According to HSE, Ge₄Se₃S (space group Pmn2₁) has a theoretical Eg of 1.07 eV. When GeS0.25Se0.75 (alloy, Pnma) is measured, the band gap is 1.27 eV (nanostructure, diffuse reflectance).
At the r2SCAN+rVV10 level, Cs₂ZnHfS₄ (space group C2/c) shows a mass per unit volume of 4.41 g/cm^3 and a cohesive energy per atom of 4.28 eV per atom.
At the HSE level, Li₂CaHf₂N₄ (space group R3̄m) shows a theoretical smallest valence-to-conduction band separation at the same k-point of 2.94 eV and a theoretical band gap including spin-orbit coupling of 2.00 eV.
According to r2SCAN+U, La₆Zn₄O₁₃ (space group P1) has a formation enthalpy of -2.94 eV per atom.
At the a learned potential, on a structure that the potential relaxed and DFT didn't level, Mg5W2N7 (space group C2/m) shows a volume after relaxation with a machine-learning interatomic potential instead of DFT of 10.04 Å³ per atom, a ΔEf with both energy and relaxation from an ML potential instead of DFT of -0.848 eV per atom and a machine-learned force field energy above the hull of competing phases (MLFF-optimised geometry, not optimised by DFT) of 93 meV per atom.
At the r²SCAN level, CaIn2Pb4 (space group P-1) shows a mean atomic volume of 29.5 Å³ per atom.
According to r²SCAN, a (101̄0) slab of ZrN (zirconium(III) nitride) (space group P6₃/mmc) (remark: on (10−10), next to Zr) has a ΔE‡_diss from CH₄(g) (r²SCAN) of 0.74 eV, a r2SCAN activation energy for dissociation of adsorbed CH₄ of 0.91 eV, a transition-state energy ETS for dissociative adsorption of CH₄ (r²SCAN) of 0.74 eV and an energy of dissociatively adsorbed CH₄ with adjacent fragments, using the r²SCAN functional of -1.73 eV.
At the r2SCAN+rVV10 level, Mg₂ZnO₃ (space group Immm) shows a mass per unit volume of 4.80 g/cm^3, a decomposition energy ΔEd (compound minus competing phases) of 22 meV per atom and a cohesive energy per atom of 4.86 eV per atom.
At the r²SCAN level, bixbyite neodymia shows a mean atomic volume of 17.3 Å³ per atom. Experiment gives it a volume of 16.97 Å³/atom (diffraction).
At the r²SCAN level, TaZn₂P₃ (space group Cmc2₁) shows a mean atomic volume of 21.0 Å³ per atom.
At the the study of a defect (r2SCAN, against HSE06's band edges) level, N_O in LaRh₃O₆ (space group C2/m) shows a formation energy of the defect with the Fermi level at mid-gap, under growth conditions that favour it of 2.32 eV.
At the HSE level, InGaTe₂ (space group Pnnm) shows a formation enthalpy of -0.45 eV per atom.
At the r2SCAN, against HSE06's band edges level, Hᵢ in B₄As₃P (space group Pmn2₁) shows a donor ionization energy of 1.14 eV, an acceptor CTL w.r.t. VBM of 0.59 eV, a trap depth of the deepest defect level, relative to the nearest band edge of 0.59 eV and a H⁺ interstitial formation energy at the valence band edge of 2.63 eV.
According to HSE, ThMo₂O₈ (thorium molybdate) (space group P4/nnc) has a theoretical Eg of 5.24 eV.
According to r²SCAN, Zn₂SbBr₂ (space group P2₁) has a formation enthalpy of -0.64 eV per atom.
At the r²SCAN level, Hf3N4 (space group Pnma) shows a mass per unit volume of 11.97 g/cm^3, a decomposition energy ΔEd (compound minus competing phases) of 83 meV per atom and a cohesive energy per atom of 7.25 eV per atom. Measurements on Hf3N4 (cubic (c-Hf3N4), I-43d) find a density of 13.06 g/cm³.
At the r²SCAN level, K2Cu2TiS4 (space group P42/mcm) shows a total magnetic moment per atom of 0.00 Bohr magnetons per atom.
According to an optimally tuned hybrid with spin-orbit coupling, Sr₂₄MnNbW₆N₃₂ (space group Cm) has a theoretical Eg of 2.18 eV.
According to r2SCAN, against HSE06's band edges, Cuᵢ in alpha-quartz silicon(IV) oxide (space group P3₁21) has a donor ionization energy of 1.74 eV, an acceptor CTL w.r.t. VBM of 6.04 eV and a trap depth of the deepest defect level, relative to the nearest band edge of 1.74 eV.
According to r²SCAN, the (331) surface of Cu6GeMoS8 (space group F-43m) (remark: perhaps lowered by a distortion) has an E_surf of 0.57 J/m2.
At the r²SCAN level, MnNiSn (space group Cmcm) shows a total magnetic moment per atom of 0.00 Bohr magnetons per atom.
At the HSE level, CuCdGeO₄ (space group Pnma) shows a formation enthalpy of -1.26 eV per atom.
At the r²SCAN level, CdPt₃O₆ (space group Cmmm) shows a bulk modulus K of 220 GPa.
According to G0W0@r2SCAN, B1 lutetium(III) nitride has a quasi-particle gap from single-shot GW of 0.74 eV. As measured, it has a band gap of 1.6 eV (rock-salt).